Simulation summary

According to rigid-ion Morse (force field), cubic Mg₆TiO₈ (#225) (ε_[001] = -0.75%, uniaxial) (remark: without LO-TO splitting) has an ω_max(Γ) of 782 cm⁻¹. According to PET-OMat-S (machine-learned potential), MoW3 (Immm) (remark: without LO-TO splitting) has an ω_max(Γ) of 247 cm⁻¹. According to LDA, orthorhombic Ba₄SeTe₃ (#47) (remark: without LO-TO splitting) has an ω_max(Γ) of 124 cm⁻¹. At the GGA-PBEsol level, orthorhombic germanium(IV) oxide (GeO₂) (#62) (remark: without LO-TO splitting) shows an ω_max(Γ) of 808 cm⁻¹. As measured, GeO2 (rutile-type, P42/mnm) has a highest zone-centre phonon of 873 cm⁻¹ (300 K, micro-Raman spectroscopy). At the r²SCAN level, CdSnF6 (Fm-3m) (remark: without LO-TO splitting) shows an ω_max(Γ) of 639 cm⁻¹. According to PET-OMat-S (machine-learned potential), orthorhombic MgHg₃Te₄ (#38) (remark: without LO-TO splitting) has an ω_max(Γ) of 233 cm⁻¹. At the GGA-PBEsol level, Ca2Cu2SiGe (P-6m2) (remark: without LO-TO splitting) shows an ω_max(Γ) of 310 cm⁻¹. At the SevenNet-0 (machine-learned potential) level, cubic niobium(II) sulfide (NbS) (#221) (remark: without LO-TO splitting) shows an ω_max(Γ) of 133 cm⁻¹. According to GGA-PBEsol, hexagonal ZnMoN₂ (#194) (ε_biax = -0.75% in the (101̄0) plane) (remark: without LO-TO splitting) has an ω_max(Γ) of 733 cm⁻¹. According to PET-OMat-S (machine-learned potential), monoclinic bismuth disulfide (BiS₂) (#15) (remark: without LO-TO splitting) has an ω_max(Γ) of 434 cm⁻¹. At the GGA-PBEsol level, rhombohedral K₂BaMo₂O₈ (#166) (ε_[11̄00] = -2%, uniaxial) (remark: without LO-TO splitting) shows an ω_max(Γ) of 907 cm⁻¹. According to r²SCAN, monoclinic cadmium orthogermanate (Cd₂GeO₄) (#12) (remark: without LO-TO splitting) has an ω_max(Γ) of 696 cm⁻¹.